DFT results

crystal, symmetry, system, method, remark, result, experiment
SnSiO4, I-4, "F substituting for O, 5% F", PBEsol, doubtful, maximum site-projected spin moment 0.114 μB, -
orthorhombic ScHO2, #36, "two-dimensional crystal, 2 layers", HSE06, -, calculated direct band gap 5.439 eV, -
CoZnO2, P-4m2, -, vdW-DF-cx, -, DOS within ~0.4 eV of EF 0.351 states/eV per atom; maximum site-projected spin moment 2.257 μB, -
monoclinic InAgCl4, #12, "two-dimensional crystal, 2 layers", revTPSS, -, ionisation energy 6.59 eV, -
triclinic Ge3CSi16, #1, -, PBE, -, cell volume per atom 19.7 A^3/atom, -
Cd3HgZn2S6, Cm, "Mg substituting for Cd (site 2 of 3), 1 in 9", r2SCAN, -, a 14.97 angstrom; b 4.018 angstrom; unit-cell edge length c 9.658 angstrom; ⟨d⟩ from the doped site to its 4 NNs 2.432 angstrom; ΔV_atom/V_atom -0.679 %, -
monoclinic HgZnCd2SSe3, #6, "Sb atom occupying a Se lattice site (next to 1 Cd, 2 Hg and 1 Zn), 1 in 12", WC, -, calculated ε(lowest unoccupied) − ε(highest occupied) 0.000 eV, -
LiAg2In2, R-3m, -, LDA, doubtful: it includes the strain energy of another functional's geometry, Li3In2–Ag3In2 mixing energy (R-3m endmembers as reference) -53.33 meV atom⁻¹, -
rhombohedral gallium(II) sulfide, #166, "two-dimensional crystal, 1 layer", r2SCAN+D3(BJ), -, calculated direct band gap 3.014 eV, "GaS (3-layer polytype, R-3m): band gap = 2.55 eV (film, room-temperature photoluminescence)"
monoclinic sodium hydroxide (010), #11, 10.1 Å film, HSE06, -, calculated direct band gap 4.112 eV, -
Mg4ZnO5, Immm, "(001) surface, 22.1 Å film", HSE06@PBE, -, calculated direct band gap 3.644 eV, -
NbMoN2, P-6m2, "neutral Nb vacancy, 48-atom cell, from the pure elements", r2SCAN+D3(BJ), -, ΔEf 0.58 eV, -
TaSiC2, P63mc, "neutral C vacancy (next to 3 Si and 1 Ta), 32-atom cell", PBEsol, -, DOS within ~0.4 eV of EF 0.412 states/eV per atom, -
palladium, -, "neutral vacancy, 27-atom cell, from the pure elements", GFN1-xTB (tight binding), -, ΔEf 0.86 eV, Pd (Fm-3m): vacancy formation energy = 1.85 eV (by positron annihilation)
hexagonal copper(II) selenide (10-10), #194, 13.4 Å film, LDA, doubtful: it includes the strain energy of another functional's geometry, γ_surf 0.79 J m-2, -
dhcp cobalt, -, -, LDA, -, magnetic moment per atom 1.59 μB per atom, Co (phase not stated): saturation moment per atom = 1.72 μB (saturation moment)
alpha-germanium selenide, -, "two-dimensional crystal, 1 layer", rev-vdW-DF2, -, ionisation energy 4.67 eV, "GeSe (orthorhombic (GeS-type, Pnma)): ionisation energy = 5.47 eV (photoemission)"
orthorhombic Ru2PAs (010), #26, 12.9 Å film, PBEsol, -, DOS within ~0.2 eV of EF 0.519 states/eV per atom, -
wurtzite magnesium selenide (11-20), -, 6.3 Å film, r2SCAN+D3(BJ), -, electron affinity χ 2.87 eV, -
tetragonal hafnium titanate, #141, -, PET-OMAD-S (machine-learned potential), -, cell volume per atom 12.0 A^3/atom, -
Co3S4, I41/amd, "neutral Co interstitial, 28-atom cell, Co-rich", r2SCAN, doubtful: it includes the strain energy of another functional's geometry, ΔEf 1.06 eV, -
monoclinic Pb3Se2Te (010), #12, 6.7 Å film, PBE, -, γ_surf 0.44 J m-2, -
orthorhombic AlGaInP3 (010), #44, 4.0 Å film, PBEsol, -, electron affinity χ 3.86 eV, -
rhombohedral Si2GeSn, #160, -, PBEsol, -, cell volume per atom 24.0 A^3/atom, -